We ran HSE06 on KBa<sub>4</sub>Cl<sub>10</sub> in C2/m, #12 and found that its calculated band-gap energy is 1.85 eV. When Y<sub>3</sub>InO<sub>6</sub> in R-3, #148 is calculated with HSE06, the calculated band-gap energy is 5.20 eV. In the lab, Y1.5In0.5O3 (alloy, Ia-3) shows a band gap of 4.7 eV (film, UV-vis transmission). When ordered Cs<sub>0.8</sub>Rb<sub>0.2</sub>Cl in Immm, #71 is calculated with r²SCAN+rVV10, the calculated band-gap energy is 5.42 eV. When K<sub>2</sub>B<sub>12</sub>F<sub>12</sub>·4H<sub>2</sub>O in P-1, #2 is calculated with HSE06, the calculated band-gap energy is 4.05 eV.